{"compound": "Pb2(BO3)Br", "space_group": "P321", "method": "HSE", "HSE06 bulk modulus [GPa]": 31, "shear modulus (HSE06) [GPa]": 14, "Young's modulus E from the HSE06 hybrid functional [GPa]": 37}
{"compound": "tetragonal HfCd2F8", "space_group": "I-42m, no. 121", "method": "HSE", "HSE06 bulk modulus [GPa]": 102, "shear modulus (HSE06) [GPa]": 31, "Young's modulus E from the HSE06 hybrid functional [GPa]": 84}
{"compound": "trigonal Li2TiO3 (lithium metatitanate)", "space_group": "P3_112, no. 151", "method": "HSE", "HSE06 bulk modulus [GPa]": 147, "shear modulus (HSE06) [GPa]": 104, "Young's modulus E from the HSE06 hybrid functional [GPa]": 253}
{"compound": "rhombohedral AuCs5P2", "space_group": "R-3m, no. 166", "method": "HSE", "HSE06 bulk modulus [GPa]": 17, "shear modulus (HSE06) [GPa]": 6, "Young's modulus E from the HSE06 hybrid functional [GPa]": 16}
{"compound": "orthorhombic SrMgF4 (strontium magnesium fluoride)", "space_group": "Cmc2_1, no. 36", "method": "HSE", "HSE06 bulk modulus [GPa]": 70, "shear modulus (HSE06) [GPa]": 33, "Young's modulus E from the HSE06 hybrid functional [GPa]": 85}
{"compound": "tetragonal AlGaCu2S4", "space_group": "I-4, no. 82", "method": "HSE", "HSE06 bulk modulus [GPa]": 80, "shear modulus (HSE06) [GPa]": 37, "Young's modulus E from the HSE06 hybrid functional [GPa]": 96}
{"compound": "calcite-type AlBO3", "space_group": "R-3c", "method": "HSE", "HSE06 bulk modulus [GPa]": 225, "shear modulus (HSE06) [GPa]": 151, "Young's modulus E from the HSE06 hybrid functional [GPa]": 369, "experiment": "bulk modulus = 207.2 GPa (synchrotron powder XRD in a diamond anvil cell at room temperature)"}
{"compound": "trigonal CF (carbon monofluoride)", "space_group": "P-3m1, no. 164", "method": "HSE06+D3", "HSE06 bulk modulus [GPa]": 70, "shear modulus (HSE06) [GPa]": 52, "Young's modulus E from the HSE06 hybrid functional [GPa]": 125}